GGA-PBEsol predicts that BrCs6H4I (space group C2/m, no. 12) has an atomic volume of 37.1 Å^3/atom. r²SCAN gives AgCo3NbTa (space group R3m, no. 160) an atomic volume of 13.6 Å^3/atom. GGA-PBEsol gives NaYSeTe (space group I212121) (-1.6% biaxial strain in the (001) plane) (remark: doubtful: it relaxed to a cell whose proportions differ from the given one's by over 8%) an atomic volume of 31.4 Å^3/atom. GGA-PBEsol gives Al5CoNi4 (space group P4/mmm, no. 123) an atomic volume of 11.6 Å^3/atom. AM05 gives Li2Si (space group R-3m, no. 166) an atomic volume of 16.4 Å^3/atom. PET-MAD-S 1.6+D3(BJ) (machine-learned potential) gives AgAs2Ga3Se2 (space group P-4m2, no. 115) (-1.2% biaxial strain in the (110) plane) an atomic volume of 23.2 Å^3/atom. MS1 gives BaS (space group R3m, no. 160) an atomic volume of 33.3 Å^3/atom. In the lab, BaS (Fm-3m) shows a volume of 32.58 Å³/atom (diffraction). r²SCAN+SOC predicts that CTiZr2 (space group P-6m2, no. 187) has an atomic volume of 17.2 Å^3/atom. optB88-vdW gives Al3NiRu2 (space group P-3m1, no. 164) (at 7.5 GPa) an atomic volume of 12.6 Å^3/atom. HSE12s gives ordered Ta0.75Nb0.25Rh (space group I4/mmm, no. 139) an atomic volume of 15.4 Å^3/atom. r²SCAN predicts that C4Hf2MoSi (space group P3m1, no. 156) has an atomic volume of 13.6 Å^3/atom. r²SCAN gives InLaS2 (space group P63/mmc, no. 194) an atomic volume of 29.1 Å^3/atom. HSE predicts that Pb2GeSiO8 (space group C2/m) has an atomic volume of 11.0 Å^3/atom. MACE-MPA-0 (machine-learned potential) predicts that Pt4Zn (space group I4/m, no. 87) has an atomic volume of 15.3 Å^3/atom. rVV10 gives Hf2SSe5Sn (space group Cm, no. 8) (+1% uniaxial strain along [010]) an atomic volume of 26.0 Å^3/atom. optB88-vdW predicts that I6LuSb (space group C2, no. 5) (-1% biaxial strain in the (001) plane) has an atomic volume of 42.2 Å^3/atom. GGA-PBEsol gives AgBi2O6P (space group P2/m, no. 10) an atomic volume of 14.0 Å^3/atom. r²SCAN predicts that η-N2Ti3 has an atomic volume of 11.4 Å^3/atom. PET-MAD-S 1.6 (machine-learned potential) predicts that CdK2Te4Th (space group P2/m, no. 10) has an atomic volume of 36.3 Å^3/atom. SevenNet-0+D3(BJ) (machine-learned potential) gives spinel ZnGa2O4 (space group Fd-3m) (+1.5% uniaxial strain along [110]) an atomic volume of 10.7 Å^3/atom. MACE-MPA-0 (machine-learned potential) gives powellite (CaMoO4) an atomic volume of 13.8 Å^3/atom. Experimentally, CaMoO4 (I41/a) has a volume of 12.98 Å³/atom (diffraction). GGA-PBEsol gives MoTi2 (space group I4/mmm, no. 139) an atomic volume of 15.9 Å^3/atom. EAM (force field) gives ZrTiAu (space group I4mm) (remark: doubtful: it relaxed to a cell whose proportions differ from the given one's by over 8%) an atomic volume of 20.1 Å^3/atom. rVV10 predicts that ordered HfS1.5Te0.5 (space group P3m1, no. 156) has an atomic volume of 24.7 Å^3/atom.